formula, space group, case, theory, volume [Å³ per atom], observed
La₃Pd₅, P6̄2m, spin-restricted, r²SCAN, 22, -
MgSbF₅, C2/c, -, r²SCAN, 14, -
zinc telluride, P6₃mc, -, r²SCAN, 29, ZnTe (F-43m): volume = 28.22 Å³/atom (diffraction)
BaIn₂I₆, R3, -, r2SCAN+rVV10, 46, -
BiSbTe₃, R3m, -, HSE06+D3, 31, -
Sc₇Ni₂S₂, Imm2, -, r²SCAN, 19, -
Tl₄PbSe₃, I4/mcm, -, r2SCAN+rVV10, 28, -
TaFe₂, P6₃/mmc, -, r²SCAN, 13, -
Zr₃Ag₄, I4/mmm, -, r²SCAN, 20, -
NaLa₅Mg₄W₄O₂₄, Cm, -, HSE06, 13, -
YPd₇As₂, I4/mmm, -, r²SCAN, 17, -
LiZr₃In₄, I4/mmm, -, r2SCAN+rVV10, 21, -
CsHoZnTe₃, Cmcm, -, HSE06, 37, "volume = 35.31 Å³/atom (153 K, diffraction)"
NaAuIn2, Cmcm, -, r²SCAN, 23, -
LaScCu2Si2, P-3m1, -, r²SCAN, 18, -
beta-tin(II) tetraborate, -, -, HSE06, 9, -
Zr₂Au, C2/m, -, r²SCAN, 21, Zr2Au (I4/mmm): volume = 20.52 Å³/atom (diffraction)
Nb₄CoGe, P4/mcc, -, PBEsol, 16, -
ScTi₅N₄, C2/m, -, r²SCAN, 12, -
Sc₂GeTe₄, C2/m, -, r2SCAN+rVV10, 29, -
CaCu₃Fe₂Sb₂O₁₂, Pn3̄, -, r2SCAN+U+rVV10, 10, -
LaAgHg₅, P4/mmm, -, r²SCAN, 26, -
TlDy3Te2, C2/m, -, r²SCAN, 30, -
AgCuAl2Te4, I-4, -, HSE06, 29, -
Al₃BC₃, P6₃/mmc, -, r2SCAN+rVV10, 11, -
GeSe2, C2/c, -, r2SCAN+rVV10, 29, -
Al5As3Se3, Pmm2, -, r²SCAN, 24, -
Fe₃Co₄Ga, P4/mmm, -, r²SCAN, 11, -
B1 hafnium(IV) carbide, -, -, r2SCAN+rVV10, 12, -
1T-vanadium(IV) selenide, P3̄m1, -, r2SCAN+rVV10, 21, -
Sc₃ReO, R3̄c, -, r²SCAN, 16, -
MgScAlO4, R3m, -, r²SCAN, 11, -